Computed values

Ni2Al intermetallic [No. 139] was studied in r2SCAN, where its calculated energy gap equals 0.0 eV.
Within PBEsol0, Br2HfI4Tl2 [No. 12] is found to have a calculated energy gap of 3.6 eV.
CuAl7 intermetallic [No. 47] (with the lattice vectors of AgAl7) was studied in r2SCAN, where its calculated energy gap equals 0.0 eV.
Within LDA, the cesium potassium zinc arsenide Cs2K2ZnAs2 [No. 166] (with the lattice vectors of Cs2K2ZnSb2) is found to have a calculated energy gap of 0.5 eV.
Within LDA, Al3NPSb [P3m1] is found to have a calculated energy gap of 0.0 eV.
ordered CsK0.5Rb0.5AuP [No. 6] (at a pressure of 8 GPa) was studied in GW (G₀W₀@r2SCAN), where its calculated energy gap equals 1.3 eV.
Within r2SCAN-L, ordered In0.5Al0.5Sn [No. 123] is found to have a calculated energy gap of 0.0 eV.
TiRuNiAl intermetallic [No. 216] was studied in PBEsol, where its calculated energy gap equals 0.0 eV.
Within BLYP, ordered BeGe0.5Si0.5As2 [No. 82] is found to have a calculated energy gap of 0.8 eV.
Within HSE06, ordered Mg0.6Zn0.4O [No. 71] (at a pressure of 6 GPa) is found to have a calculated energy gap of 4.7 eV.
Within GW (G₀W₀@r2SCAN), ordered In0.75Al0.25As0.5Sb0.5 [No. 25] (uniaxial strain ε = +2% along [010]) is found to have a calculated energy gap of 0.4 eV.
Within LDA, the magnesium selenide MgSe2 [No. 58] is found to have a calculated energy gap of 1.0 eV.
Within PBE0, ordered In0.6Ga0.2Al0.2Sb [No. 8] is found to have a calculated energy gap of 1.2 eV.
Within rVV10, PdSeTe [No. 14] (uniaxial strain ε = +1.6% along [010]) is found to have a calculated energy gap of 0.0 eV.
Within rVV10, the lead bismuth sulfide PbBi2S4 [No. 166] is found to have a calculated energy gap of 0.6 eV.
the yttrium aluminum germanide YAlGe [No. 63] was studied in AM05, where its calculated energy gap equals 0.0 eV.
MgLaCu2Zn2 intermetallic [No. 164] was studied in rSCAN, where its calculated energy gap equals 0.0 eV.
Within r2SCAN, δ-Al3Ni2 (shear strain of +0.75% between the [0001] and [11-20] directions) is found to have a calculated energy gap of 0.0 eV.
Measurements on NNbO (P21/c) find a band gap of 2.1 eV (film). Within PBEsol, NNbO [No. 12] is found to have a calculated energy gap of 1.7 eV.
BaHN [No. 107] was studied in PBEsol, where its calculated energy gap equals 1.6 eV.
Within HSE06, the tin hafnium oxide SnHfO3 [No. 11] (with the lattice vectors of PbHfO3) is found to have a calculated energy gap of 2.8 eV.
the copper tin antimonide CuSnSb [No. 156] was studied in PBEsol, where its calculated energy gap equals 0.0 eV.
the scandium indium nitride ScIn2N3 [No. 156] (+2% (0001) biaxial strain, out-of-plane dimension fixed) was studied in DD-RSH-CAM, where its calculated energy gap equals 1.4 eV.
Within HSEsol, the chromium copper telluride CrCuTe4 [No. 10] ((100)-plane biaxial strain: +3%) is found to have a calculated energy gap of 0.0 eV.
Within GW (G₀W₀@r2SCAN), ordered MgVI0.5Br3.5 [No. 8] (remark: not the ground state) is found to have a calculated energy gap of 3.9 eV.
Heusler Co2FeSi (uniaxial strain ε = -1.2% along [001]) was studied in HSEsol, where its calculated energy gap equals 0.0 eV.
Within RS-DDH, the barium lanthanum tin oxide BaLa2SnO6 [No. 146] (uniaxial strain ε = -3% along [0001]) is found to have a calculated energy gap of 5.5 eV.
Hf3Pt2SSe9 [No. 156] (uniaxial strain ε = +1% along [1-100]) was studied in RS-DDH+SOC, where its calculated energy gap equals 0.5 eV.
K2TlVSe4 [I-42m] (-2% uniaxial strain along [001]) was studied in DD-PBE0, where its calculated energy gap equals 2.5 eV.
Within DD-PBE0, the cesium gold bromide Cs4AuBr3 [No. 65] is found to have a calculated energy gap of 5.1 eV.
Within r2SCAN+D4, As3Ba3In2P [No. 5] is found to have a calculated energy gap of 1.3 eV.
IrGaO4 [I41md] was studied in rev-vdW-DF2, where its calculated energy gap equals 0.0 eV.